* ScMnPt6 (space group P4/mmm, tetragonal): r2SCAN net spin moment 0.58 μ_B/atom
* Fe3V2P6O24Te (space group P1, triclinic): r²SCAN+U net spin moment 0.00 μ_B/atom
* CoRh2Pt6 (space group C2/m): r2SCAN net spin moment 0.00 μ_B/atom
* Ti2Ni3Rh3 (space group Pmmm, orthorhombic): r2SCAN net spin moment 0.23 μ_B/atom
* LaY15Sc4 (space group P4/mmm, tetragonal): r2SCAN net spin moment 0.00 μ_B/atom
* SrGaOsO6 (space group P312, trigonal): r2SCAN net spin moment 0.00 μ_B/atom
* Sc12Co6Zn (space group Im-3, cubic): r2SCAN net spin moment 0.04 μ_B/atom
* V3IrPt2 (space group P4/mmm, tetragonal): r2SCAN net spin moment 0.00 μ_B/atom
* ordered K1.5Na0.5CoCl4 (space group P-3m1, trigonal): r²SCAN+U+rVV10 net spin moment 0.00 μ_B/atom
* V5Mo6Mn (space group Immm): r2SCAN net spin moment 0.04 μ_B/atom
* FeNi2InN (space group P4/mmm, tetragonal): r2SCAN net spin moment 0.45 μ_B/atom
* Rb2InTiI6 (space group P-1, triclinic): r²SCAN+U+rVV10 net spin moment 0.00 μ_B/atom
* GdYbV2O8 (space group I-4m2): r2SCAN net spin moment 0.00 μ_B/atom
* La3Ag2 (space group P4/mmm, tetragonal): r2SCAN net spin moment 0.00 μ_B/atom
* V3FeRu4 (space group R-3m, rhombohedral): r2SCAN net spin moment 0.37 μ_B/atom
* Sc8CoGa2 (space group C2/m, monoclinic): r2SCAN net spin moment 0.00 μ_B/atom
* VPt9Sn2 (space group P4/mmm, tetragonal): r2SCAN net spin moment 0.11 μ_B/atom
* NaPtTeO6 (space group P-31c): r2SCAN net spin moment 0.11 μ_B/atom
* BaSr2Y2Cu2PtO10 (space group Cm): r2SCAN net spin moment 0.00 μ_B/atom
* CaTiIrO6 (space group P-31c, trigonal): r2SCAN net spin moment 0.00 μ_B/atom
* Ni6OF11 (space group P1): r²SCAN+U net spin moment 0.00 μ_B/atom
* Li4EuN2 (space group I41/amd): r2SCAN net spin moment 1.00 μ_B/atom
* Rb5KF7 (space group Cmcm, orthorhombic): r2SCAN net spin moment 0.08 μ_B/atom
* Rb2KMn3Br9 (space group R-3m, rhombohedral): r²SCAN+U+rVV10 net spin moment 0.00 μ_B/atom
* NaHgUBr6 (space group P-31c, trigonal): r²SCAN+rVV10 net spin moment 0.00 μ_B/atom
* Na4IrO4 (space group I4/m): r2SCAN net spin moment 0.00 μ_B/atom
* KCr(SO4)2 (space group P-3): r²SCAN+U net spin moment 0.25 μ_B/atom [experiment: saturation moment per atom = 0.25 μB (powder, 1.8 K, magnetisation against field)]
* CoNiPd (space group C2/m, monoclinic): r2SCAN net spin moment 1.01 μ_B/atom
* Na2PaS3 (space group C2/m): r2SCAN net spin moment 0.00 μ_B/atom
* MgCrPd14 (space group P4/mmm): r2SCAN net spin moment 0.14 μ_B/atom
* EuPd2Pt3 (space group P6/mmm, hexagonal): r2SCAN net spin moment 0.00 μ_B/atom
* Ti8Ta2Rh (space group C2/m, monoclinic): r2SCAN net spin moment 0.00 μ_B/atom